At the WC level, trigonal GaB2P3 in P3m1, No. 156 (ε_biax = +0.8% in the (0001) plane) shows a theoretical bandgap of 0.00 eV.

According to PBEsol+DMFT, L12 Ni3Co in Pm-3m has a largest persistent d-electron local moment in the paramagnet of 1.415 μB, a largest instantaneous d-shell magnetic moment of 1.796 μB and a ratio of the quasiparticle effective mass to the band mass of 3.167.

At the PET-MAD-S 1.6+D3(BJ) (machine-learned potential) level, chalcopyrite magnesium silicon diphosphide in I-42d, No. 122 shows a mean phonon thermal conductivity κph at a temperature of 300 K of 28.93 W m⁻¹ K⁻¹, a lattice contribution to the thermal conductivity normal to the c axis at room temperature of 29.53 W m⁻¹ K⁻¹, a lattice contribution to the c-axis thermal conductivity at room temperature of 27.72 W m⁻¹ K⁻¹ and a Tr(κL)/3 at room temperature with zero isotopic mass variance of 29.69 W m⁻¹ K⁻¹.

At the HSE06 level, orthorhombic La2Zn2Sn in Immm, No. 71 shows a theoretical bandgap of 0.00 eV.

At the r2SCAN level, D022 VPt3 in I4/mmm (+2% biaxial strain in the (100) plane) shows a c lattice constant of 8.062 Å, a ρ of 17.62 g/cm3, a mean distance to the closest neighbouring atom of 2.728 Å, a minimum first-shell distance around Pt of 2.728 Å, a distance from Pt to its farthest first-shell neighbor of 2.833 Å and an out-of-plane strain normal to (100) of -2.198 %. In the lab, unstrained VPt3 (I4/mmm) shows a = 3.839, c = 7.796 Å (diffraction).

According to HSE12, cubic CoMn7 in Fm-3m, No. 225 (remark: doubtful) has a net magnetic moment μ of 4.13 μB per atom.

At the PET-MAD-S 1.6 (machine-learned potential) level, ScMgPd6 in P4/mmm shows a stiffness matrix element C44 of 74.21 GPa, a Poisson's ratio νH in the Hill approximation of 0.328, a polycrystalline longitudinal elastic wave velocity vl of 4.578 km s⁻¹, a transverse sound velocity vt of the polycrystalline aggregate of 2.318 km s⁻¹ and a Debye temperature ΘD from the average sound velocity of 310.3 K.

According to r2SCAN, rhombohedral K2BaSnI6 in R3, No. 146 (uniaxial strain ε = +1.6% along [11-20]) has a theoretical smallest direct gap of 3.251 eV.

According to LDA, trigonal CsPbO6I in P312, No. 149 (at 10 GPa) has a ⟨ε∞⟩ of 3.656 and an orientationally averaged refractive index in the long-wavelength limit of 1.912.

At the PBEsol level, cubic Mg6Si2N in Fm-3m, No. 225 shows a Poisson's ratio νH in the Hill approximation of 0.234, a polycrystalline longitudinal elastic wave velocity vl of 7.240 km s⁻¹, a transverse sound velocity vt of the polycrystalline aggregate of 4.267 km s⁻¹ and a Debye temperature ΘD from the average sound velocity of 550.4 K.

According to vdW-DF3-opt2, trigonal Ca2MgS3 in P-3m1, No. 164 has a K0 of 66 GPa.

At the SevenNet-0 (machine-learned potential) level, orthorhombic CuAg7Ge in Imm2, No. 44 shows a cell volume per atom of 17.4 A^3/atom.

According to LAK, ZrPtSe2Te2 in P3m1 has an electronic density of states near the Fermi level (within about 0.2 eV) of 0.150 states/eV per atom.

At the LDA level, Sc3In2Sn in P4/mmm shows a theoretical bandgap of 0.00 eV.

At the MACE-MPA-0 (machine-learned potential) level, orthorhombic Ta2NbAl9 in Fmmm, No. 69 shows a K0 of 161 GPa.

At the r2SCAN level, PbMnF6 in R-3m (remark: doubtful) shows a directionally averaged hole effective mass (harmonic mean) of 3.224 m₀.